{"formula": "rhombohedral intermetallic GdNi3", "sg": "No. 166", "xc": "DFT-r2SCAN", "shear modulus [GPa]": 58.6, "Young's modulus [GPa]": 154, "Poisson ratio": 0.32, "density [g/cm³]": 9.70, "hydrostatic bulk modulus [GPa]": 139, "universal anisotropy index": 0.19}
{"formula": "hexagonal intermetallic Zr3Ni2In3", "sg": "No. 189", "xc": "DFT-r2SCAN", "shear modulus [GPa]": 55.6, "Young's modulus [GPa]": 144, "Poisson ratio": 0.30, "density [g/cm³]": 8.00, "hydrostatic bulk modulus [GPa]": 119, "universal anisotropy index": 0.45}
{"formula": "NiRuAs4", "sg": "P2/m", "xc": "DFT-r2SCAN", "shear modulus [GPa]": 73.7, "Young's modulus [GPa]": 187, "Poisson ratio": 0.27, "density [g/cm³]": 7.64, "hydrostatic bulk modulus [GPa]": 127, "universal anisotropy index": 2.8}
{"formula": "orthorhombic intermetallic Mo5Al22", "sg": "No. 43", "xc": "DFT-r2SCAN", "shear modulus [GPa]": 97.8, "Young's modulus [GPa]": 236, "Poisson ratio": 0.21, "density [g/cm³]": 4.35, "hydrostatic bulk modulus [GPa]": 132, "universal anisotropy index": 0.06}
{"formula": "monoclinic AgNiCoF6 (silver nickel cobalt fluoride)", "sg": "No. 15", "xc": "r2SCAN+U", "shear modulus [GPa]": 17.3, "Young's modulus [GPa]": 47.1, "Poisson ratio": 0.36, "density [g/cm³]": 4.73, "hydrostatic bulk modulus [GPa]": 46.8, "universal anisotropy index": 1.5}
{"formula": "tetragonal intermetallic RuIn3", "sg": "No. 136", "xc": "DFT-r2SCAN", "shear modulus [GPa]": 53.6, "Young's modulus [GPa]": 135, "Poisson ratio": 0.26, "density [g/cm³]": 8.22, "hydrostatic bulk modulus [GPa]": 93.5, "universal anisotropy index": 0.42}
{"formula": "orthorhombic CaBiGaB2O7", "sg": "No. 35", "xc": "DFT-r2SCAN", "shear modulus [GPa]": 75.9, "Young's modulus [GPa]": 195, "Poisson ratio": 0.29, "density [g/cm³]": 5.70, "hydrostatic bulk modulus [GPa]": 152, "universal anisotropy index": 0.08}
{"formula": "rhombohedral intermetallic Ca3ScAl8", "sg": "No. 160", "xc": "DFT-r2SCAN", "shear modulus [GPa]": 51.2, "Young's modulus [GPa]": 123, "Poisson ratio": 0.20, "density [g/cm³]": 2.60, "hydrostatic bulk modulus [GPa]": 68.0, "universal anisotropy index": 0.00}
{"formula": "orthorhombic intermetallic Pd5Ga3", "sg": "No. 65", "xc": "DFT-r2SCAN", "shear modulus [GPa]": 52.0, "Young's modulus [GPa]": 141, "Poisson ratio": 0.36, "density [g/cm³]": 10.6, "hydrostatic bulk modulus [GPa]": 165, "universal anisotropy index": 0.37}
{"formula": "karrooite (MgTi2O5)", "sg": "Cmcm", "xc": "DFT-r2SCAN", "shear modulus [GPa]": 79.3, "Young's modulus [GPa]": 207, "Poisson ratio": 0.31, "density [g/cm³]": 3.66, "hydrostatic bulk modulus [GPa]": 176, "universal anisotropy index": 0.25, "experiment": "Young's modulus 241 GPa (polycrystal), density 3.66 g/cm³ (theoretical full density), bulk modulus 167 GPa (single crystal, high-pressure single-crystal X-ray diffraction to 8 GPa)"}
{"formula": "tetragonal intermetallic Zr4CuZn", "sg": "No. 123", "xc": "DFT-r2SCAN", "shear modulus [GPa]": 43.6, "Young's modulus [GPa]": 115, "Poisson ratio": 0.32, "density [g/cm³]": 6.89, "hydrostatic bulk modulus [GPa]": 108, "universal anisotropy index": 0.99}
{"formula": "monoclinic intermetallic Y3Ag2Ga4", "sg": "No. 12", "xc": "DFT-r2SCAN", "shear modulus [GPa]": 50.1, "Young's modulus [GPa]": 125, "Poisson ratio": 0.24, "density [g/cm³]": 6.75, "hydrostatic bulk modulus [GPa]": 79.3, "universal anisotropy index": 0.26}
{"formula": "hexagonal Zr5Pb3Si (zirconium lead silicide)", "sg": "No. 193", "xc": "DFT-r2SCAN", "shear modulus [GPa]": 71.4, "Young's modulus [GPa]": 176, "Poisson ratio": 0.23, "density [g/cm³]": 9.26, "hydrostatic bulk modulus [GPa]": 109, "universal anisotropy index": 0.01}
{"formula": "Sr3Au4Al4", "sg": "I-43m", "xc": "DFT-r2SCAN", "shear modulus [GPa]": 16.8, "Young's modulus [GPa]": 46.5, "Poisson ratio": 0.39, "density [g/cm³]": 7.46, "hydrostatic bulk modulus [GPa]": 69.0, "universal anisotropy index": 3.0}
{"formula": "cubic Mg4Rh7Ge6 (magnesium rhodium germanide)", "sg": "No. 229", "xc": "DFT-r2SCAN", "shear modulus [GPa]": 59.4, "Young's modulus [GPa]": 157, "Poisson ratio": 0.32, "density [g/cm³]": 7.91, "hydrostatic bulk modulus [GPa]": 146, "universal anisotropy index": 0.02}
{"formula": "tetragonal intermetallic Sr2Cu3Ga4Al", "sg": "No. 115", "xc": "DFT-r2SCAN", "shear modulus [GPa]": 37.5, "Young's modulus [GPa]": 95.5, "Poisson ratio": 0.27, "density [g/cm³]": 5.82, "hydrostatic bulk modulus [GPa]": 69.7, "universal anisotropy index": 0.54}